First-principles data

orthorhombic strontium hafnium titanium oxide Sr2HfTiO6 in Amm2; LDA; formation energy from the elements: -3.7 eV per atom
orthorhombic iron tantalum sulfide FeTaS4 in Cmmm; SevenNet-l3i5 (machine-learned potential); formation energy from the elements: -0.6 eV per atom
hexagonal gallium vanadium telluride GaVTe4 in P-6m2; PBE+D3(BJ) (remark: doubtful: the cell's symmetry or starting geometry may have kept it from a lower structure); formation energy from the elements: -0.1 eV per atom
orthorhombic potassium manganese tin fluoride KMnSnF7 in Cmcm; PBE+U; formation energy from the elements: -3.0 eV per atom
CoP in P63/mmc; r2SCAN; formation energy from the elements: -0.4 eV per atom [experiment: CoP (orthorhombic, Pnma): formation enthalpy = -30 kcal/mol (298 K)]
layered LCO in R-3m; PBE; formation energy from the elements: -1.5 eV per atom [experiment: formation enthalpy = -678.1 kJ/mol, or -1.757 eV/atom (powder, 298 K, high-temperature oxide melt drop solution calorimetry)]
cubic Nb6AlIn intermetallic in Pm-3; PET-OMat-S (machine-learned potential); formation energy from the elements: -0.1 eV per atom
trigonal PbSiCSn in P3m1; r2SCAN (remark: doubtful: it includes the strain energy of another functional's geometry); formation energy from the elements: 0.4 eV per atom
Hg2Ca2AsSb in P4mm; PET-OMat-S (machine-learned potential); formation energy from the elements: -0.5 eV per atom
monoclinic titanium niobium molybdenum silicide TiNbMoSi6 in P2; PET-MAD-S 1.6 (machine-learned potential); formation energy from the elements: -0.5 eV per atom
L10 IrTa; PET-OMat-S (machine-learned potential); formation energy from the elements: -0.6 eV per atom
Hf2ZrC3 in P-3m1; revTPSS (remark: doubtful: it includes the strain energy of another functional's geometry); formation energy from the elements: -1.1 eV per atom
Zr3TiSe8 in P-43m; MACE-MPA-0 (machine-learned potential); formation energy from the elements: -1.0 eV per atom
orthorhombic zirconium titanium carbide ZrTiC2 in Pmmn; PBE; formation energy from the elements: -0.7 eV per atom
cubic indium silver oxide InAgO in F-43m; PBEsol; formation energy from the elements: -0.3 eV per atom
hexagonal Li2Ga intermetallic in P-62m; PBE (remark: doubtful: it includes the strain energy of another functional's geometry); formation energy from the elements: -0.2 eV per atom [experiment: Li2Ga (Cmcm): formation enthalpy = -73.8 kJ/mol (by direct reaction calorimetry)]